Simulation summary

At the HSE03 level, Zr3VO8 (space group Pm-3m) shows a net magnetization of 0.08 μB per atom.
According to PBE, LiMg (space group P-6m2) (-1.5% biaxial strain in the (10-10) plane) has an average DOS within approximately ±0.2 eV of the Fermi level of 0.477 states/eV per atom, an average Fermi velocity of 8.170 10⁵ m/s, a strain energy Es of 1.661 meV per atom and an avg. in-plane stress (+ = tension) of -0.706 GPa.
At the LAK level, PtRb2Si2 (space group P-3m1) shows a calculated band gap of 0.26 eV.
According to PBEsol, F8Na3Pa (space group I4/mmm) (-1.2% uniaxial strain along [001]) has a volume of 13.4 Å³/atom. In experiments on unstrained F8Na3Pa (I4/mmm), the volume is 13.38 Å³/atom (100 K, diffraction).
According to PBEsol, OsFeSb3As (space group Pm) (-1.5% uniaxial strain along [010]) has a strain energy Es of 2.706 meV per atom and a uniaxial stress (+ tensile, − compressive) of -3.203 GPa.
At the MACE-MPA-0 (machine-learned potential) level, CdMgO4Zn2 (space group Cm) (+2% biaxial strain in the (001) plane, other dimensions held) shows a strain energy Es of 7.410 meV per atom and an avg. in-plane stress (+ = tension) of 4.259 GPa.
According to GFN1-xTB (tight binding), a sheet of Se2W (+4% biaxial strain in its plane) (remark: without LO-TO splitting) has a highest phonon wavenumber at q = 0 (without LO–TO splitting) of 293 1/cm.
According to PBE, Sr2ZrTiO6 (space group I4/m) has a calculated direct band gap of 2.625 eV.
At the PBE level, AuCrSe2 (space group P-3m1) shows a volume of 20.0 Å³/atom.
At the MACE-MPA-0+D3(BJ) (machine-learned potential) level, Al2HfO6Sr (space group R32) shows a volume of 10.3 Å³/atom.
At the PBEsol level, In2N5Sc3 (space group C2/m) shows a d_min(Sc–first shell) of 2.201 Å and a largest Sc–ligand distance in the first coordination shell of 2.294 Å.
At the PBEsol level, TlSe-type InS2Tl (+1.5% shear strain between [001] and [100]) (remark: without LO-TO splitting) shows a highest phonon wavenumber at q = 0 (without LO–TO splitting) of 330 1/cm.
According to PET-OMat-S (machine-learned potential), NiPd (space group Pm-3m) (remark: without LO-TO splitting) has a highest phonon wavenumber at q = 0 (without LO–TO splitting) of 209 1/cm.
At the MACE-MPA-0 (machine-learned potential) level, rhombohedral BaO3Ti (space group R3m) (+3% biaxial strain in the (0001) plane) shows a strain energy Es of 19.25 meV per atom and an avg. in-plane stress (+ = tension) of 7.024 GPa.
According to PBEsol, Cl5INa6 (space group Cmmm) (+1% biaxial strain in the (001) plane) has an effective mass of electrons of 0.37 m₀.
At the MEAM (force field) level, alpha-Ti (space group P63/mmc) (+1.8% shear strain between [0001] and [1-100]) shows a lowest optical-branch frequency at the BZ center (negative for an imaginary mode) of 170.4 1/cm.
According to PBEsol, SSeZn2 (space group P3m1) has a volume of 20.8 Å³/atom.
According to revTPSS, BiLiO6SnTi (space group R3) (+2.25% uniaxial strain along [11-20]) (remark: doubtful) has a hole conductivity effective mass (directional harmonic mean) of 2.590 m₀.
According to PBEsol, Mg6S3SeTe2 (space group Pmm2) (remark: doubtful) has a hole conductivity effective mass (directional harmonic mean) of 0.687 m₀.
At the LAK level, C2Hf2NTi (space group P-3m1) (remark: doubtful: it includes the strain energy of another functional's geometry) shows a ΔHf of -1.34 eV/atom.
According to PBEsol, AlInO3 (space group Pm-3m) (remark: doubtful: it includes the strain energy of another functional's geometry) has a ΔHf of -2.00 eV/atom.
According to PBEsol, ZrWTe8 (space group P422) (+1% biaxial strain in the (110) plane) has a strain perpendicular to the (110) plane of -0.449 %.
According to PBEsol, B2 ErZn (space group Pm-3m) (+1% uniaxial strain along [110]) has a mass density of 8.911 g/cm3, an average nearest-neighbor distance ⟨dNN⟩ of 3.033 Å, a d_min(Er–first shell) of 3.033 Å, a largest Er–ligand distance in the first coordination shell of 3.052 Å and a mean ε_trans of -0.214 %.
According to PBEsol, WGe2 (space group I4/mmm) (at 3 GPa) has a volume of 14.7 Å³/atom.
At the PET-OMAD-S (machine-learned potential) level, hexagonal La2O3 (space group P-3m1) (+0.75% biaxial strain in the (0001) plane) (remark: doubtful: it relaxed to a cell whose proportions differ from the given one's by over 8%) shows a volume of 16.0 Å³/atom. In the lab, unstrained La2O3 (Ia-3) shows a volume of 18.62 Å³/atom (diffraction).
According to r2SCAN, Ag2HN (space group R3m) has a ΔHf of 0.64 eV/atom.
According to revPBE, NaO2Rh (space group Fd-3m) (remark: without LO-TO splitting) has a highest phonon wavenumber at q = 0 (without LO–TO splitting) of 499 1/cm.
According to mBJ, rutile F2Zn has a calculated direct band gap of 6.572 eV. In the lab, it shows a band gap of 7.0 eV.
At the LDA level, La5Si3 (space group I4/mcm) shows a ΔHf of -0.60 eV/atom.
According to WC, Cs2FeGaS4 (space group C2) (-3% biaxial strain in the (001) plane) has a net magnetization of 0.00 μB per atom.
According to Stillinger-Weber (force field), Cd4S3Se (space group Pmm2) (+0.8% biaxial strain in the (001) plane) (remark: without LO-TO splitting) has a highest phonon wavenumber at q = 0 (without LO–TO splitting) of 374 1/cm.
According to PBE+D3(BJ), AgAl5Cu4 (space group C2/m) (+2.4% uniaxial strain along [010]) has a volume of 14.5 Å³/atom.